Computed values

HSE06 predicts that cubic AlSb (-2.4% biaxial strain in the (001) plane) has a calculated minimum direct band gap of 2.392 eV, a strain energy E$_{s}$ of 10.09 meV/atom and a mean in-plane stress (negative in compression) of -2.333 GPa. Measurements on unstrained AlSb (F-43m) find a smallest direct gap of 2.3 eV.

HSE06 predicts that MgTe [F-43m] (+0.8% uniaxial strain along [001]) has a calculated minimum direct band gap of 3.235 eV. Measurements on unstrained MgTe (F-43m) find a band gap of 3.5 eV (quoted in the Experimental column of Table 1).

PBEsol gives MgYScHfO$_{6}$ [#146] (-2.4% biaxial strain in the (0001) plane) a calculated minimum direct band gap of 4.655 eV.

HSE06 gives zinc blende GaN a calculated minimum direct band gap of 3.042 eV. Experiment gives it a band gap of 3.3 eV (zincblende, 0 K).

r2SCANh gives SrCuTeF [#129] a calculated minimum direct band gap of 2.514 eV.

HSE06 predicts that SrBi$_{2}$TiO$_{6}$ [#146] (at 4 GPa) has a calculated minimum direct band gap of 3.995 eV.

PBE0 gives AlB2P2As [Imm2] (at 2.5 GPa) a calculated minimum direct band gap of 1.745 eV.

HSE06 predicts that ZrTi$_{2}$Pt$_{3}$Si$_{3}$ [#156] (+1% biaxial strain in the (0001) plane) has a calculated minimum direct band gap of 2.200 eV.

PBEsol gives SrV2O6 [C2/m] a calculated minimum direct band gap of 2.619 eV.

GLLB-SC gives LiNO₃ [R32] a calculated minimum direct band gap of 5.919 eV.

GW (G0W0@HSE06) predicts that Ba$_{3}$SrNb$_{2}$O$_{9}$ [#164] (+3% uniaxial strain along [11-20]) has a calculated minimum direct band gap of 4.942 eV.

HISS gives ordered Cd$_{0.4}$Zn$_{0.6}$S$_{0.2}$Se$_{0.8}$ [#160] (-4.5% biaxial strain in the (11-20) plane) a calculated minimum direct band gap of 2.295 eV, a strain energy E$_{s}$ of 34.53 meV/atom and a mean in-plane stress (negative in compression) of -5.018 GPa.

r2SCAN predicts that AuAlS2 [R-3m] has a calculated minimum direct band gap of 2.482 eV.

HISS+SOC gives Ga$_{3}$Al$_{4}$P$_{7}$ [#160] (on the lattice of Ga3Al4As7) a calculated minimum direct band gap of 2.586 eV.

optB88-vdW gives K$_{2}$HgGeSe$_{4}$ [#121] a calculated minimum direct band gap of 1.658 eV.

HSE06 predicts that CsPbO6I [P312] (at 20 GPa) has a calculated minimum direct band gap of 2.644 eV.

LDA predicts that AgCd$_{2}$InS$_{4}$ [#121] (-4.5% biaxial strain in the (001) plane, other dimensions held) has a calculated minimum direct band gap of 0.638 eV.

GW (G0W0@r2SCAN) gives YScIn$_{2}$N$_{4}$ [#166] (at 10 GPa) a calculated minimum direct band gap of 3.314 eV.

PBEsol0 predicts that Tl$_{3}$TeI [#12] has a calculated minimum direct band gap of 1.793 eV.

HSE06 predicts that CsLi$_{2}$F$_{3}$ [#139] has a calculated minimum direct band gap of 9.629 eV.

optB86b-vdW predicts that BaSrCdAs$_{2}$ [#36] has a calculated minimum direct band gap of 0.522 eV.

HSE06+D3(BJ) gives BiSbTe5 [Cm] (-3% uniaxial strain along [010], other dimensions held) a calculated minimum direct band gap of 0.925 eV.

LC-ωPBE predicts that ordered Mg$_{0.5}$Zn$_{0.5}$SnAs$_{2}$ [#82] (+2% biaxial strain in the (100) plane) has a calculated minimum direct band gap of 5.233 eV, a strain energy E$_{s}$ of 5.993 meV/atom and a mean in-plane stress (negative in compression) of 1.871 GPa.

r2SCAN gives Na$_{2}$PdH$_{6}$ [#225] (+1% uniaxial strain along [001]) a calculated minimum direct band gap of 4.013 eV.

HISS gives TiRuFeGe [#216] (+3% uniaxial strain along [001], other dimensions held) a calculated minimum direct band gap of 1.958 eV, a strain energy E$_{s}$ of 14.89 meV/atom and a uniaxial tensile stress (negative in compression) of 12.11 GPa.

r2SCAN predicts that Li$_{3}$SiF$_{7}$ [#8] has a calculated minimum direct band gap of 8.155 eV.

HISS gives ordered Cd$_{0.25}$Hg$_{0.75}$S$_{0.25}$Te$_{0.75}$ [#38] (+1.6% biaxial strain in the (001) plane) a calculated minimum direct band gap of 0.423 eV.

HSE06 gives ordered Cs$_{0.5}$Rb$_{0.5}$HS [#6] (+1.5% biaxial strain in the (100) plane, other dimensions held) a calculated minimum direct band gap of 4.071 eV.

TASK predicts that KAuSe$_{2}$ [#127] has a calculated minimum direct band gap of 1.582 eV.

HSE06 predicts that RbSnH [#40] (on the lattice of KSnH) has a calculated minimum direct band gap of 1.060 eV.

HSE06 predicts that ordered Mg$_{0.75}$Cd$_{0.25}$S$_{0.25}$Se$_{0.25}$Te$_{0.5}$ [#8] (at 4 GPa) has a calculated minimum direct band gap of 2.536 eV.

r2SCANh gives Al8P4As3Sb [P3m1] a calculated minimum direct band gap of 1.427 eV.